Formula & Space group & System & Functional & Result & experimental value \\
\hline
Ti2AlN MAX phase & - & (20-23) facet & DFT (r2SCAN) & surface energy 2.2 J/m² & - \\
Li2MgO2 & P-3m1 & - & DD-r²SCANH & theoretical band gap 8.9 eV & - \\
Si: the Si(001) surface with 1 Ge and 2 Si added, structure 995d37 & - & - & PBEsol & energy from the start 0.20 eV & - \\
CaPbCl4 & C2/m & - & hybrid DFT (HSE06) & theoretical band gap 4.7 eV & - \\
barium phosphide & R-3c & - & hybrid DFT (HSE06) & theoretical least direct gap 1.59 eV & - \\
Cd displaced from its lattice site in AlP at +1% strain & - & - & PBEsol Born-Oppenheimer dynamics & displacement threshold 6.35 eV & - \\
Hg2Ti5N4 & P-3m1 & - & r²SCAN, with faces that a learned potential relaxed and DFT didn't & formation energy of a 5 nm particle, from slabs that a learned potential relaxed and DFT didn't -1.292 eV per atom & - \\
orthorhombic LGSe & - & - & r²SCAN+rVV10 & volume 23 Å³ per atom & volume 22.98 Å³/atom (diffraction) \\
delta-aluminium oxyhydroxide & Pmn21 & - & DFT (r2SCAN) & binding energy of a hydrogen-like donor 85.23 meV; orbital radius of a hydrogen-like donor 9.2 Å; static permittivity that screens a point charge 9.2 & - \\
Pa2NiIn4Te2 & I4/mmm & - & DFT (r2SCAN) & density 8.93 g/cm³; energy above competing phases 47 meV/atom; cohesive energy 3.99 eV/atom; states at Fermi level 0.60 per eV per atom & - \\
LuPtTe & P4/nmm & - & DFT (r2SCAN) & net magnetic moment 0.0 μB per atom & - \\
Ba4PtO6 & R-3c & - & DFT (r2SCAN) & formation energy -2.4 eV per atom & - \\
LaNiBC & P4/nmm & - & DFT (r2SCAN) & net magnetic moment 0.0 μB per atom & - \\
Nb3Ru2CuSn3 & Cc & - & DFT (r2SCAN) & density 8.59 g/cm³; energy above competing phases 32 meV/atom; cohesive energy 5.29 eV/atom & - \\
AlN: AlN with 1 C, 2 Sc and 1 H added, and 2 Al and 1 N removed, in charge state +1, structure 220cf9 & - & - & DFT (r2SCAN) & energy from the start -0.97 eV & - \\
Sr3Ge2O7 & I4/mmm & - & DFT (r2SCAN) & theoretical band gap 2.3 eV & - \\